Computed values

[r²SCAN] WPdPt (Cmcm), +2.4% biaxial strain in the (100) plane: volume = 15 Å3/atom
[HSE] cubic TaKO3, P4mm before relaxation: calculated lowest direct band-gap energy E_dir = 3.653 eV; vs experiment: smallest direct gap = 4.35 eV (single crystal, spectroscopic ellipsometry)
[HSE] MgHfAgZn (F-43m): volume = 18 Å3/atom
[GGA-PBEsol] BiSb3O8 (C2, No. 5): frequency of the lowest Γ-point optical mode (negative values denote imaginary frequencies) = 58.63 cm-1, one-third of the trace of the high-frequency dielectric tensor = 5.564, n∞ (orientational average) = 2.359
[PET-OMat-S (machine-learned potential)] Sr2Li2PSb (P-6m2, No. 187) (remark: without LO-TO splitting): highest Γ-point phonon frequency = 419 cm-1
[HSE] Al3Cu3Se4S2 (Cm, No. 8): calculated bandgap energy = 0.4 eV
[r²SCAN] Ga4AlAsP4 (R3m): electron band mass = 0.38 m0
[PET-OMat-S+D3(BJ) (machine-learned potential)] InYS3 (Cmc21, No. 36), in the ScInS3 lattice (remark: without LO-TO splitting): highest Γ-point phonon frequency = 380 cm-1
[r²SCAN] Cd2CaCs2S4 (C2/m, No. 12): frequency of the lowest Γ-point optical mode (negative values denote imaginary frequencies) = 40.84 cm-1, one-third of the trace of the high-frequency dielectric tensor = 4.251, n∞ (orientational average) = 2.062
[GW (G0W0@HSE06)] KLi2F3 (I4/mmm), on the lattice of RbLi2F3: calculated lowest direct band-gap energy E_dir = 11.82 eV
[GGA-PBEsol] Sn2Pd2Ba (C2/m, No. 12), +2.4% strain applied along the [100] axis: volume = 25 Å3/atom
[PBEsol+DMFT] L12-ordered Pt3Co, [110], [001] shear strain component = +3.6%: calculated bandgap energy = 0.0 eV
[rSCAN] CuCoY2C (P4/mmm, No. 123), in the Y2CoPdC lattice: net magnetization = 0.0 μ_B/atom
[r2SCAN50] RbTaSCl4 (C2), -1% biaxial strain in the (010) plane: calculated bandgap energy = 6.2 eV
[optB86b-vdW] SrCdSi (P63/mmc), on the lattice of SrAgSi: density of states within about 0.2 eV of the Fermi energy = 0.306 states/eV per atom
[BLYP] CrTi4 (I4/m, No. 87), biaxially strained by +1.5% in the (001) plane: volume = 17 Å3/atom
[rVV10] ReTiSSe3 (P3m1, No. 156): density of states within about 0.2 eV of the Fermi energy = 0.712 states/eV per atom, spin polarization near EF = 37.73 %, shear modulus (VRH average) = 18.24 GPa, polycrystalline Young's modulus (Hill) = 48.60 GPa, elastic constant C11 = 105.7 GPa, elastic constant C12 = 67.19 GPa
[optB88-vdW] InCuSc (F-43m, No. 216): frequency of the lowest Γ-point optical mode (negative values denote imaginary frequencies) = 167.6 cm-1
[HSE] CoAl2 (Fm-3m): enthalpy of formation = -0.1 eV per atom
[r²SCAN] AlPS3Se (P1, No. 1), biaxially strained by +1.6% in the (001) plane: volume = 24 Å3/atom
[PET-OMAD-S (machine-learned potential)] Al3Mo3Nb2TaTi3 (Cmm2, No. 35): enthalpy of formation = -0.3 eV per atom
[PBEsol+DMFT] RuNa2I6 (R-3, No. 148): largest persistent d-electron local moment in the paramagnet = 1.876 Bohr magnetons, max. d-shell μ_inst = 2.238 Bohr magnetons
[mBEEF] Ru3ZrSc2Si3 (Amm2, No. 38): enthalpy of formation = -0.9 eV per atom
[r²SCAN] Cu3Ti (Fm-3m, No. 225) (remark: without LO-TO splitting): highest Γ-point phonon frequency = 274 cm-1